With DFT-PBEsol, we obtain for La$_{4}$Cu$_{6}$MnS$_{10}$ (P$\bar{1}$) a formation energy from the elements of -1.23 eV atom⁻¹.
In the lab, AuIn2 (Fm-3m) shows a Debye temperature of 187 K (CaF2 type, calorimetric, extrapolated to 0 K). With revTPSS, we obtain for AuIn$_{2}$ (Fm$\bar{3}$m) a longitudinal wave velocity v$_{l}$ of 3.14 km s⁻¹, a transverse sound velocity v$_{t}$ of 1.45 km s⁻¹ and a Debye temperature (Θ$_{D}$) of 171 K.
In the lab, SrAuSi3 (I4mm) shows a = 4.409, c = 9.947 Å. With r2SCAN+D4, we obtain for SrAuSi$_{3}$ (I4mm) a cell length a of 4.404 Å and a cell length c of 9.901 Å.
With AM05, we obtain for YbAgGe (P$\bar{6}$2m) a magnetic moment of 0.00 μB per atom.
Measurements on BiSbO4 (C2/c) find b = 4.878 Å (single crystal, single-crystal XRD, on the paper's own axes). Calculations on kyawthuite (BiSbO4) (C2/c) with revPBE+D3 yield a cell length a of 12.061 Å, a length of lattice vector b of 4.952 Å, a cell length c of 5.491 Å and a lattice angle β of 106.36 deg.
Calculations on ZnIn$_{2}$Te$_{4}$ (I$\bar{4}$) with r2SCANh yield a formation energy from the elements of -0.55 eV atom⁻¹.
In experiments on CdSc2S4 (Fd-3m), the optical gap is 2.3 eV (spinel, optical absorption). With vdW-DF-cx, we obtain for spinel CdSc$_{2}$S$_{4}$ a calculated energy gap of 0.87 eV.
Experimentally, Rb2TeBr6 (Fm-3m) has a = 10.713 Å (X-ray diffraction). With DFT-PBEsol, we obtain for vacancy-ordered double perovskite Rb2TeBr6 (Fm-3m) a cell length a of 10.708 Å.
As measured, YN (Fm-3m) has a formation enthalpy of -71.5 kcal/mol, or -1.55 eV/atom (fcc, 298 K). Calculations on rock-salt YN with BEEF-vdW, with its ensemble's spread yield a formation energy from the elements of -1.69 eV atom⁻¹.
In experiments on MnFe2O4 (Fd-3m), the bulk modulus is 185 GPa (spinel). With DFT-PBE, we obtain for jacobsite (MnFe$_{2}$O$_{4}$) an incompressibility of 152 GPa.
Measurements on Mg2SiO4 (Pnma) find a = 10.201, b = 5.984, c = 4.755 Å (diffraction, on the paper's own axes). With DFT-PBE, we obtain for forsterite (Mg$_{2}$SiO$_{4}$) (Pnma) a cell length a of 10.326 Å, a length of lattice vector b of 6.049 Å and a cell length c of 4.801 Å.
In experiments on BaHgSe2 (Pmc21), a = 4.358, b = 14.881, c = 7.59 Å (153 K, diffraction, on the paper's own axes). With vdW-DF2, we obtain for BaHgSe$_{2}$ (Pmc2$_{1}$) a cell length a of 4.531 Å, a length of lattice vector b of 15.598 Å and a cell length c of 7.920 Å.